| Compound | Symmetry | Case | Method | Calculated band gap [eV] | experiment |
|---|---|---|---|---|---|
| tetragonal Ni₅Cu | #123 | cell parameters taken from Ni₅Ag | rVV10+SOC | 0.0 | - |
| rhombohedral MgSnBr₆ | #148 | under biaxial strain of -1.5% in the (0001) plane | evGW@r²SCAN | 3.5 | - |
| tetragonal Sr₃Lu₂Ag₂O₅Se₂ | #139 | - | DD-RSH-CAM | 2.9 | - |
| orthorhombic Ga₂Al₂In₃P₇ | #44 | - | DFT (PBEsol) | 1.4 | - |
| hexagonal nitrogen (N) | #194 | uniaxial ε_[11-20] = +4.5%, ε⊥ = 0 | DFT-LDA | 6.4 | N2 (Pa-3): optical gap = 8.5 eV (film, 6 K, VUV absorption) |
| trigonal Ga₈TeSe₇ | #156 | uniaxially strained by -0.75% along [11-20] | B3LYP+SOC | 1.4 | - |
| trigonal CdHg₄Zn₃Se₈ | #156 | cell parameters taken from CdHg₄Zn₃S₈ | DFT (PBEsol) | 0.0 | - |
| wolframite indium niobate | - | - | MGGAC | 4.1 | - |
| orthorhombic Ta₂WB₄ | #71 | - | HISS | 0.0 | - |
| orthorhombic CsRbCaBrI₃ | #44 | cell parameters taken from CsRbCaClI₃ | hybrid DFT (HSE06) | 4.9 | - |
| LN-type zinc metastannate | - | uniaxially strained by +4.5% along [1-100] | DFT (PBEsol) | 1.1 | unstrained ZnSnO3 (R3c): band gap = 3.4 eV |
| rhombohedral K₃LuBr₆ | #146 | - | HISS+SOC | 6.2 | - |